Calculated properties

| Formula | Space group | System | lab value | Functional | Volume [Å³/atom] |
|---|---|---|---|---|---|
| TaFePd6 | P4/mmm | - | - | DFT (r2SCAN) | 14.8 |
| Bi2Ca3Te6 | R-3m | - | - | vdW-DF-cx | 32.7 |
| O16PdZn15 | P1 | - | - | DFT (r2SCAN) | 12.0 |
| In3Sb3Tb10 | P-62m | - | - | r2SCAN+rVV10 | 28.2 |
| Cu32Ga15NSc16 | Im-3m | - | - | DFT (PBEsol) | 14.1 |
| CuFeO3SSr2 | P4/nmm | - | - | DFT (r2SCAN) | 14.8 |
| HgMg2Se3 | Cc | - | - | HSEsol | 26.6 |
| Ag3CdF6 | P2_1/c | - | - | r2SCAN+rVV10 | 14.4 |
| NbRh | Pmma | - | NbRh (P4/mmm): volume 15.38 Å³/atom (diffraction) | DFT (r2SCAN) | 15.6 |
| Zr2CoNi6 | C2/m | - | - | DFT (r2SCAN) | 12.7 |
| Ga2GeMgN4 | I-42m | - | - | r2SCAN+rVV10 | 11.5 |
| CaMgPd | Pnma | - | - | r2SCAN+rVV10 | 22.1 |
| Cd3In2Se6 | R3 | - | - | r2SCAN+rVV10 | 28.8 |
| BaGaO6SrTa | F-43m | - | - | DFT (r2SCAN) | 12.7 |
| Ge3Nd2Rh | Pmm2 | - | - | DFT (r2SCAN) | 22.0 |
| NiPRh | P4/nmm | - | - | DFT (r2SCAN) | 11.8 |
| LiPt2Sn4 | R-3m | no spin | - | r2SCAN+rVV10 | 20.3 |
| AlCuSe4Sn | I-4 | - | - | DFT (r2SCAN) | 25.2 |
| PtSnTe | Pca2_1 | - | - | DFT (r2SCAN) | 23.4 |
| Ba4InSbO8 | Cmmm | - | - | r2SCAN+rVV10 | 16.4 |
| NaAg2SbS4 | P3221 | - | - | r2SCAN+rVV10 | 24.6 |
| Ce2Pt3Si4Zn | P-4m2 | - | - | DFT (r2SCAN) | 17.9 |
| Cr8Cu7O32Sn | P-1 | - | - | r2SCAN+U | 12.2 |
| Ag8Cd4HfSe8Si3Te8 | C2 | - | - | r2SCAN+rVV10 | 28.4 |
| AuO2Tl | R-3m | - | - | DFT (PBEsol) | 16.2 |
| Nd4GeSe3 | I4/mmm | - | - | DFT (r2SCAN) | 27.1 |
| CsPrS2 | R-3m | - | - | DFT (r2SCAN) | 32.0 |
| O16Sn7W | Immm | - | - | DFT (PBEsol) | 12.3 |
| CsCl-type BeCu | - | - | volume 9.82 Å³/atom (diffraction) | r2SCAN+rVV10 | 9.5 |
| wurtzite MgS | P63mc | - | MgS (Fm-3m): volume 17.61 Å³/atom (diffraction) | DFT (r2SCAN) | 22.7 |
| Mn2NbS6 | C2/m | - | - | DFT (r2SCAN) | 19.8 |
| Ag16AlB15Se32 | I-4 | - | - | DFT (r2SCAN) | 19.4 |